Computed values

Br4Cl2Pb3 (space group P-3m1)
functional: DFT-HSE06
onset of strong absorption (10 per μm): 4.488 eV
reflectance at 589 nm: 14.37 %
refractive index at 589 nm: 2.221
extinction coefficient at 589 nm: 0.000
refractive index at 193 nm: 2.392
extinction coefficient at 193 nm: 2.424

Cu4Ti3 (space group I4/mmm), [110] axis strained uniaxially by -1.5%
functional: DFT-PBEsol
volume: 13 Å³/atom
experimental value: unstrained Cu4Ti3 (I4/mmm): volume 13.86 Å³/atom (diffraction)

rocksalt yttrium(III) nitride (space group Fm-3m), (111) biaxial strain, ε∥ = -1.5%, ε⊥ = 0
functional: DFT-HSE06
computed band gap: 1.0 eV
experimental value: unstrained YN (Fm-3m): band gap 1.5 eV

Ag2SSe3SiZn (space group Cm), -1.2% biaxial strain parallel to (001)
functional: DFT-r2SCAN
electron effective mass: 0.16 m_e

AlCu3Ni (space group I4mm)
functional: DFT-PBEsol
density of states within about 0.2 eV of the Fermi level: 0.443 states/eV per atom

Cs2KTiF6 (space group Fm-3m), -0.75% biaxial strain in the (111) plane
functional: DFT-PBEsol
volume: 18 Å³/atom
experimental value: unstrained Cs2KTiF6 (Fm-3m): volume 18.93 Å³/atom (diffraction)

C10H8 (space group P21/c)
functional: HSE06+D3(BJ)
computed band gap: 3.9 eV
experimental value: band gap 5.0 eV (lower end of the quoted range of measured gaps)

La2Mn4Sn4Y (space group Immm)
functional: PET-OMat-S (machine-learned potential)
remark: not the ground state
formation energy: -0.3 eV/atom